Benchmark for C6H5Cu2N5 (P21/c)

Volume
- calculated, r2SCAN+rVV10: 10.88 Å³/atom
- expt.: 11.68 Å³/atom (100 K, diffraction)